Within TASK, Mn1 O3 Si1 (#51) (in the unit cell of CuSiO₃) is found to have a net magnetic moment μ of 1.00 μ_B/atom.
WFe4 (Fmmm) was studied in r2SCAN+rVV10, where its net magnetic moment μ equals 1.80 μ_B/atom.
Al3 Mn1 Os2 (#65) (in the unit cell of MnFe₂Al₃) was studied in PBEsol, where its net magnetic moment μ equals 0.00 μ_B/atom.
FeCo2Ge (P4/mmm) was studied in PBEsol, where its net magnetic moment μ equals 1.32 μ_B/atom. Experiment gives FeCo2Ge (Fm-3m) a net moment of 1.44 μB/atom.
Cu3 O4 Zn1 (#25) was studied in r2SCAN+rVV10, where its net magnetic moment μ equals 0.29 μ_B/atom.
Within r²SCAN, Fe2Ga (I4/mcm) is found to have a net magnetic moment μ of 1.71 μ_B/atom.
Within PBEsol, Se1 V1 (#194) (remark: not the ground state) is found to have a net magnetic moment μ of 1.01 μ_B/atom.
Ag2 Gd1 Si2 (#139) was studied in PBEsol+SOC, where its net magnetic moment μ equals 0.00 μ_B/atom.
Within r2SCAN+D3(BJ), Te4 V1 (#15) is found to have a net magnetic moment μ of 0.20 μ_B/atom.
FeIr7 (Fm-3m) was studied in r2SCAN+SOC (remark: not the ground state), where its net magnetic moment μ equals 0.55 μ_B/atom.
Within GAM, F6 Fe1 Li1 (#149) is found to have a net magnetic moment μ of 0.38 μ_B/atom.
WVO4 (Imm2) was studied in PBEsol, where its net magnetic moment μ equals 0.34 μ_B/atom.
Co4 N1 (#221) was studied in WC, where its net magnetic moment μ equals 1.24 μ_B/atom.
Within PBEsol+SOC, Al1 Mg3 Ti4 (#123) (in the unit cell of Mg₃Sc₄Al) (remark: doubtful) is found to have a net magnetic moment μ of 0.11 μ_B/atom.
Within HISS, Ag2Fe2SeTe3 (C2) (remark: not the ground state) is found to have a net magnetic moment μ of 0.75 μ_B/atom.
Within WC, Au1 Ga1 Mn1 (#194) is found to have a net magnetic moment μ of 1.15 μ_B/atom.
Within HSE06, Au1 Fe4 Zr1 (#216) (biaxially strained by -1.5% in the (001) plane, cell otherwise fixed) is found to have a net magnetic moment μ of 1.68 μ_B/atom.
Cd2 Mg1 Nd1 (#225) was studied in PBEsol+SOC, where its net magnetic moment μ equals 0.87 μ_B/atom.
Co7 Ti1 (#225) was studied in PBEsol, where its net magnetic moment μ equals 1.04 μ_B/atom.
MnSi4 (Im-3m) was studied in LDA, where its net magnetic moment μ equals 0.23 μ_B/atom.
Te2 Ti1 (#139) was studied in LDA, where its net magnetic moment μ equals 0.43 μ_B/atom.
Within HSE06, hexagonal Mn₃Ge (under uniaxial strain of -2.25% in the [0001] direction) is found to have a net magnetic moment μ of 3.15 μ_B/atom. Experimentally, unstrained Mn3Ge (D0_22, I4/mmm) has a saturation moment per atom of 0.23 μB (298 K, composition Mn3.4Ge).
Ca1 Mn1 O6 Si2 (#148) (uniaxial [112̄0] strain of -3%, laterally clamped) was studied in LDA, where its net magnetic moment μ equals 0.50 μ_B/atom.
PdNiBr6 (R-3) was studied in PBEsol+SOC (remark: not the ground state), where its net magnetic moment μ equals 0.23 μ_B/atom.